C24H14O4 (P-1): theory against experiment

Volume. Experiment gives 10.24 Å³/atom (296 K, diffraction). Calculations give 9.57 Å³/atom with r²SCAN+rVV10.